| crystal | symmetry | theory | volume [Å³/atom] | lab value |
|---|---|---|---|---|
| Ba1 Cd1 O1 Po1 | No. 186 | r2SCAN+rVV10 | 29.0 | - |
| Ti2Nb6Mo | P-1 | r²SCAN | 17.5 | - |
| Cu5 Mn1 Pt2 | No. 55 | r²SCAN | 12.9 | - |
| Sr3Al2ZrO9 | P-3m1 | r²SCAN | 12.0 | - |
| Cd2 O7 P2 | No. 2 | r²SCAN | 12.2 | volume 12.12 Å³/atom (292 K, diffraction) |
| Ba1 Cr1 F8 In2 | No. 2 | r2SCAN+U | 16.2 | - |
| Ga9 Pt4 Sc11 | No. 65 | r²SCAN | 18.5 | - |
| La2Pt2Cu | Immm | r²SCAN | 22.2 | - |
| Au8 Ba3 Bi3 | No. 12 | r2SCAN+rVV10 | 26.0 | - |
| K₇(P₆O₁₈)(NO₃)·H₂O | No. 1 | r²SCAN | 14.7 | volume 14.69 Å³/atom (diffraction) |
| Al3 Ge1 La2 Pt4 | No. 115 | r²SCAN | 19.5 | - |
| As3 Rh4 Si1 | No. 6 | r²SCAN | 15.1 | - |
| F6 Ga2 Ti1 | No. 164 | r2SCAN+U+rVV10 | 16.6 | - |
| As3 Ca4 Pd4 | No. 15 | r²SCAN | 20.2 | - |
| Au2 La2 Y1 | No. 127 | r²SCAN | 28.2 | - |
| Ga1 S2 Y4 | No. 63 | r²SCAN | 24.1 | - |
| Ag1 Ba1 I1 Se1 | No. 166 | r2SCAN+rVV10 | 34.4 | - |
| Ag1 Sc2 Zn3 | No. 69 | r²SCAN | 17.6 | - |
| Ba4As2O | P21/m | r2SCAN+rVV10 | 34.1 | - |
| C₁₉H₁₈O₃ | No. 2 | r2SCAN+rVV10 | 9.0 | - |
| F3 Rh1 | No. 15 | r²SCAN | 13.3 | F3 Rh1 (R-3c): volume 11.64 Å³/atom (diffraction) |
| Li2CeI8 | C2/m | r2SCAN+rVV10 | 44.7 | - |
| Ag1 Pd2 Pt1 | No. 65 | r²SCAN | 15.4 | - |
| Ag6 Ca2 In1 | No. 164 | r²SCAN | 21.7 | - |